We ran PET-OMAD-S (machine-learned potential) on SnWO5 (Amm2) and found that its volume per atom is 14 Å^3/atom.
We ran EAM (force field) on Ag$_2$NiPd (Pmmm) (+0.8% (010) biaxial strain) and found that its volume per atom is 15 Å^3/atom.
When Cu$_2$CaGe$_2$ (I4/mmm) is calculated with AM05, the volume per atom is 17 Å^3/atom.
When MoWGe$_2$Si$_2$ (P4mm) (-0.5% [110] uniaxial strain) is calculated with PET-OMat-S (machine-learned potential), the volume per atom is 14 Å^3/atom.
We ran PET-MAD-S 1.6 (machine-learned potential) on ordered CdSe$_{0.5}$Te$_{0.5}$ (P$\bar{4}$m2) and found that its volume per atom is 32 Å^3/atom.
When RuCoPd2Si8 (P2/m) (at 2.5 GPa) is calculated with DFT (PBE), the volume per atom is 15 Å^3/atom.
When ordered VS$_{0.5}$Se$_{1.5}$ (P3m1) is calculated with PBE+D3(BJ), the volume per atom is 19 Å^3/atom.
We ran SevenNet-0 (machine-learned potential) on NaAg2Br2I (P3m1) (+3% biaxial strain in the (11-20) plane) and found that its volume per atom is 28 Å^3/atom.
We ran PET-OMAD-S (machine-learned potential) on GeSSe (C2) (C2 ordered phase) and found that its volume per atom is 25 Å^3/atom.
We ran DFT (PBE) on ordered Cd$_{0.5}$Hg$_{0.5}$Te (P$\bar{4}$m2) and found that its volume per atom is 36 Å^3/atom.
We ran SevenNet-0 (machine-learned potential) on PbGe$_7$ (P3m1) (-2% [0001] uniaxial strain) and found that its volume per atom is 26 Å^3/atom.
In the lab, ZrCl4 (P2/c) at ambient pressure shows a volume of 27.82 Å³/atom (diffraction). When zirconium chloride (P2/c) (under 4 GPa) is calculated with r²SCAN+D3(BJ), the volume per atom is 23 Å^3/atom.
When ordered HgS$_{0.5}$Se$_{0.5}$ (P3m1) (-3.6% (0001) biaxial strain) is calculated with PBEsol+D3(BJ), the volume per atom is 26 Å^3/atom.
We ran DFT (PBEsol) on Ca$_6$As$_2$Cl$_3$Br$_3$ (Pmmm) (-1.5% (001) biaxial strain) and found that its volume per atom is 27 Å^3/atom.
We ran PET-OMat-S (machine-learned potential) on WMo2N3 (P-3m1) and found that its volume per atom is 10 Å^3/atom.
We ran rigid-ion Morse (force field) on SnTiBa$_2$O$_6$ (P4/mmm) (-1.5% (110) biaxial strain) and found that its volume per atom is 13 Å^3/atom.